MACE-MPA-0 (machine-learned potential) gives Li2BiAsO6 (R3) a mean atomic volume of 11 Å³/atom.

PBE+D3(BJ) gives 4H-tin disulfide a mean atomic volume of 23 Å³/atom.

DFT (PBEsol) gives YCo2Ge2 (I4/mmm) a mean atomic volume of 15 Å³/atom.

MACE-MPA-0 (machine-learned potential) gives Sn3GeSi2N8 (Pm) a mean atomic volume of 14 Å³/atom.

DFT (PBEsol) gives AlIn3Ga4Sb8 (Cm) a mean atomic volume of 31 Å³/atom.

DFT (PBE) gives Y4MgZnSe8 (F-43m) a mean atomic volume of 28 Å³/atom.

DFT-LDA predicts that AlInP2 (P-4m2) has a mean atomic volume of 22 Å³/atom.

PBE+D4 gives Al2PSb (Pmn21) a mean atomic volume of 24 Å³/atom.

PET-OMat-S (machine-learned potential) predicts that Cd4Hg2Se5S (P3m1) has a mean atomic volume of 30 Å³/atom.

DFT (PBE) gives RuNiGe2 (P21) a mean atomic volume of 14 Å³/atom.

PET-MAD-S 1.6 (machine-learned potential) gives Ag3Br2I (I4/mmm) a mean atomic volume of 26 Å³/atom.

PET-OMat-S (machine-learned potential) predicts that Mg2ZnCdTe4 (Pm) has a mean atomic volume of 34 Å³/atom.

MACE-MPA-0 (machine-learned potential) predicts that Mn3AlC (Pm-3m) has a mean atomic volume of 11 Å³/atom.

r2SCAN+rVV10 predicts that alpha-alumina (R-3c) has a mean atomic volume of 8 Å³/atom. In the lab, it shows a volume of 8.47 Å³/atom (300 K, diffraction).

DFT (PBE) predicts that Heusler LiNi2Sn has a mean atomic volume of 14 Å³/atom. Experiment gives it a volume of 13.25 Å³/atom (diffraction).

PET-OMat-S (machine-learned potential) gives Hf2CSi (Pmn21) a mean atomic volume of 16 Å³/atom.

PBE+D3(BJ) predicts that WMoS4 (Pm) has a mean atomic volume of 17 Å³/atom.

DFT (PBEsol) gives AlTaO4 (Pbcn) a mean atomic volume of 10 Å³/atom. As measured, it has a volume of 10.06 Å³/atom (diffraction).

DFT (PBEsol) predicts that Al2GaPAs2 (Imm2) has a mean atomic volume of 22 Å³/atom.

MACE-MPA-0+D3(BJ) (machine-learned potential) gives In4GaSbAs4 (Imm2) a mean atomic volume of 29 Å³/atom.

r2SCAN+D3(BJ) gives Nb2W2S5Te3 (Pm) a mean atomic volume of 22 Å³/atom.

PET-OMAD-S+D3(BJ) (machine-learned potential) predicts that chalcopyrite copper aluminum disulfide has a mean atomic volume of 18 Å³/atom. Experiment gives CuAlS2 (I-42d) a volume of 18.57 Å³/atom (diffraction).

SevenNet-0 (machine-learned potential) predicts that SrAu5 (P6/mmm) has a mean atomic volume of 22 Å³/atom. Experimentally, SrAu5 (P6/mmm) has a volume of 21.10 Å³/atom (diffraction).

DFT (PBEsol) gives c-silicon a mean atomic volume of 20 Å³/atom. In experiments on Si (Fd-3m), the volume is 20.02 Å³/atom (298 K, diffraction).

rigid-ion Morse (force field) predicts that ZrSiO4 (Cmmm) has a mean atomic volume of 11 Å³/atom. Experimentally, ZrSiO4 (I41/amd) has a volume of 10.90 Å³/atom (diffraction).

PET-OMat-S (machine-learned potential) predicts that rock-salt lutetium bismuthide (Fm-3m) has a mean atomic volume of 30 Å³/atom.

SevenNet-0 (machine-learned potential) gives NaSrP (P-62m) a mean atomic volume of 26 Å³/atom.

MACE-MPA-0 (machine-learned potential) predicts that Ta3NbV2N6 (P3) has a mean atomic volume of 11 Å³/atom.

MACE-MPA-0 (machine-learned potential) gives ScGaIn2O6 (R3) a mean atomic volume of 12 Å³/atom.

DFT (PBEsol) predicts that yttrium niobate (P2/c) has a mean atomic volume of 12 Å³/atom. As measured, YNbO4 (C2/c) has a volume of 12.36 Å³/atom (diffraction).

DFT (PBEsol) predicts that orthorhombic SrCuO2 has a mean atomic volume of 14 Å³/atom.

PET-OMat-S (machine-learned potential) predicts that CsCl-type LiAg has a mean atomic volume of 16 Å³/atom. In experiments on LiAg (Pm-3m), the volume is 15.90 Å³/atom (diffraction).